Within PET-OMat-S (machine-learned potential), Al5N2P2As (space group R3m) (-1% uniaxial strain along [1-100]) is found to have a strain-induced change in total energy of 0.541 meV/atom and a σ$_{uniaxial}$ (tensile > 0) of -1.057 GPa.
Within PET-OMAD-S (machine-learned potential), AuLaPdPt (space group No. 47) is found to have an average volume per atom of 19.1 Å³ per atom.
Within PET-OMat-S (machine-learned potential), CaN6 (space group P21/m) is found to have a formation energy per atom of -0.23 eV/atom. Experiment gives CaN6 (Fddd) a formation enthalpy of 46.15 kJ/mol (thermochemical measurement).
CdInSr (space group No. 12) was studied in DFT-PBEsol, where its DOS within ~0.2 eV of E$_F$ equals 0.460 states/eV per atom, its Hill-averaged shear modulus G$_H$ equals 25.33 GPa, its VRH-averaged elastic modulus E equals 62.87 GPa, its polarization-averaged intraband plasma energy equals 3.578 eV, its orientationally averaged ρλ figure of merit equals 23.08 10⁻¹⁶ Ω m² and its Voigt-Reuss-Hill Poisson ratio ν$_{VRH}$ equals 0.241.
LuPdSn (space group P-62m) was studied in DFT-PBEsol, where its average volume per atom equals 20.3 Å³ per atom.
Within PBEsol+D3(BJ), SrAu (space group R-3m) (remark: doubtful: it relaxed to a cell whose proportions differ from the given one's by over 8%) is found to have a DOS within ~0.2 eV of E$_F$ of 0.541 states/eV per atom and a ⟨v$_F$⟩ of 5.448 10⁵ m/s.
Within DFT-r2SCAN, IrSnSe4 (space group C2/m) (+1.6% biaxial strain in the (100) plane) is found to have a DOS within ~0.2 eV of E$_F$ of 0.625 states/eV per atom.
AlAs$_2$Ga$_3$InSb$_3$ (space group No. 8) was studied in DFT-HSE06, where its hole effective mass (harmonic mean over directions) equals 0.115 mₑ and its excess enthalpy over a mechanical mixture of Cm Ga$_4$AlAs$_2$Sb$_3$ and Cm In$_4$AlAs$_2$Sb$_3$ equals 12.29 meV/atom.
Within DFT-r2SCAN, Cs2SrZn2Se3S (space group Cm) is found to have an ε$_∞$ (isotropic average) of 4.421 and an orientationally averaged refractive index in the long-wavelength limit of 2.103.
Within DFT-PBEsol, K3Rh3Te5Se (space group Cm) is found to have a formation energy per atom of -0.62 eV/atom.
RuNiSi2 (space group P4mm) was studied in PET-OMat-S (machine-learned potential), where its Hill-averaged shear modulus G$_H$ equals 77.73 GPa, its VRH-averaged elastic modulus E equals 205.8 GPa and its Voigt-Reuss-Hill Poisson ratio ν$_{VRH}$ equals 0.324.
Within DFT-PBEsol, Co$_8$Ru (space group No. 139) is found to have a bulk modulus of 220 GPa.
L12 Co$_3$Ti (+1.2% (110) biaxial strain) was studied in MS-B86bl (remark: doubtful), where its DOS within ~0.2 eV of E$_F$ equals 0.786 states/eV per atom, its ⟨v$_F$⟩ equals 2.730 10⁵ m/s, its spin polarization near the Fermi level equals -92.32 %, its maximum local spin moment equals 1.267 μB, its strain-induced change in total energy equals 2.800 meV/atom and its mean in-plane stress σ$_∥$ (positive = tensile) equals 3.836 GPa.
SSe$_5$Sn$_2$Ti (space group No. 156) was studied in r2SCAN+rVV10, where its length of lattice vector a equals 3.717 Å, its lattice parameter c equals 18.40 Å, its theoretical density equals 5.373 g/cm³ and its average nearest-neighbor distance ⟨d$_{NN}$⟩ equals 2.631 Å.
C$_2$FeN$_2$S$_2$ (space group No. 12) (uniaxial strain ε = +0.75% along [100]) was studied in r2SCAN+rVV10 (remark: not the ground state), where its net magnetization equals 0.57 μ_B/atom.
Within DFT-r2SCAN, As$_4$Cd$_4$CsK$_2$Rb (space group No. 12) (uniaxial strain ε = -1.2% along [001]) is found to have an average volume per atom of 31.6 Å³ per atom.